HfRe2 (space group P63/mmc)
functional: r2SCAN
bulk modulus: 276 GPa

Co₂RuAl₂Te (space group P4/nmm)
functional: r2SCAN
largest atomic moment: 1.32 μB
magnetisation: 0.00 T
size of the spin polarisation at Fermi level: 0.00 %
lead of parallel spins over the best other order: -39.9 meV per magnetic atom

Ag₄HgGe₂S₇ (space group Cc)
functional: r2SCAN
electronic permittivity by r2SCAN: 7.23

Ac₂SnO (space group Cmcm), (130)-oriented surface
functional: r2SCAN
surface energy: 0.6 J/m²

Rb₃BAs₂ (space group Immm), (011)-oriented surface
functional: r2SCAN+rVV10
surface energy: 0.3 J/m²

TbLu₃Br₆ (space group P2/m)
functional: r2SCAN+rVV10
shear modulus: 16 GPa
Young's modulus: 39 GPa

Zn₃Be₁₂GeSe₁₆ (space group I4̄3m)
functional: r2SCANh
calculated band gap: 1.8 eV

Li₂MgAl₄Te₈ (space group C2)
functional: r2SCAN+rVV10
net magnetic moment: 0.0 μB per atom

TlPrTe₂ (space group R3̄m)
functional: r2SCAN+rVV10
formation energy: -1.3 eV per atom

ScHfNb₂C₄ (space group P2/m)
functional: r2SCAN
volume: 12 Å³ per atom

Ca₃Zn₂Ta₂SiO₁₂ (space group I4₁/acd)
functional: r2SCAN
bulk modulus: 131 GPa

Ca₄Zn₂As₂Te₃ (space group P3̄m1), neutral vacant Te site
functional: r2SCAN+rVV10
change of the net moment by a vacancy: 0.14 μB

KBaScPoO₆ (space group P4/nmm)
functional: r2SCAN
formation energy: -2.3 eV per atom

CuMg₈Ni₁₅O₂₄ (space group Cmm2)
functional: r2SCAN+U
remark: the magnetic order is undecided
net magnetic moment: 0.0 μB per atom

A-type Y₂O₃ (space group P3̄m1)
functional: HSE06
calculated least direct gap: 6.03 eV
experiment: Y2O3 (bixbyite, Ia-3): band gap 5.5 eV

Pt₄CuAg₃ (space group P2/m)
functional: r2SCAN+rVV10
bulk modulus: 201 GPa

MgSnN2 (space group Pna21)
functional: HSE06
calculated least direct gap: 2.32 eV
calculated band gap with spin-orbit coupling: 2.32 eV
density: 5.13 g/cm³
energy above competing phases: -35 meV/atom
experiment: MgSnN2 (alloy, Fm-3m): band gap 2.3 eV

ErPt₆Ga₃ (space group R3̄c), (0001)-oriented surface
functional: r2SCAN
surface energy: 1.1 J/m²

NbV₂O₆ (space group Pc)
functional: r2SCAN+U
overpotential of oxygen evolution: 1.34 V
free energy of the step from OH to O: 0.61 eV
free energy of adsorbed OH: 0.44 eV
distance from 1.6 eV of the free energy of the step from OH to O: 0.99 eV

Mg₂RhCuSb₂ (space group P4̄m2), (001)-oriented surface
functional: r2SCAN
work function: 4.0 eV

Tl₄Au₆Se₅ (space group P31m)
functional: HSE06
calculated band gap: 1.3 eV

CuInPb₂ (space group I4/mcm)
functional: r2SCAN
density: 10.06 g/cm³
energy above competing phases: 73 meV/atom
cohesive energy: 2.94 eV/atom
states at Fermi level: 0.45 per eV per atom

Mg4Cd10SiTe16 (space group I-42m), interstitial Ag
functional: r2SCAN+rVV10
volume that one added Ag atom takes up: 31.2 Å³

GaNbO₄ (space group C2/m)
functional: r2SCAN
volume: 12 Å³ per atom
experiment: GaNbO4 (C2): volume 12.59 Å³/atom (diffraction)